DFT results

At the PBE level, tetragonal Co8YLuC8 (space group #115) shows an average volume per atom of 9.1 Å^3/atom.
In experiments on Ti (Im-3m) at ambient pressure, the volume is 17.68 Å³/atom (298 K, diffraction). At the PET-OMAD-S (machine-learned potential) level, beta-Ti (at a pressure of 1.5 GPa) shows an average volume per atom of 16.2 Å^3/atom.